Calculated properties

compound	symmetry	system	measured	theory	remark	result
2H-MoS<sub>2</sub>	No. 194	Mo-site Fe (FeMo), on 1 of 8 sublattice sites	-	PBE+D3(BJ)	-	cell parameter a 3.148 angstrom; unit-cell parameter c 12.01 angstrom; average distance from the dopant site to its 6 nearest neighbors 2.328 angstrom; relative change in volume per atom -0.527 %
Sn3SSe5	P31m	-	Sn3SSe5 (alloy, P-3m1): optical gap = 1.41 eV (300 K, piezoreflectance)	HSE06@PBE	-	calculated width of the largest electronic gap close to E<sub>F</sub> 1.374 eV; calculated HOMO-LUMO energy gap ΔE<sub>HL</sub> 1.374 eV
ordered Ge<sub>0.5</sub>Si<sub>0.5</sub>C	No. 160	Si-site Ga (GaSi), on 1 of 7 sublattice sites	-	PBE	doubtful	average distance from the dopant site to its 3 nearest neighbors 2.063 angstrom
GaAl<sub>2</sub>As<sub>3</sub>(100) slab	No. 119	slab thickness = 6.1 Å	-	HSE06@PBE	-	electron affinity (EA) 4.69 eV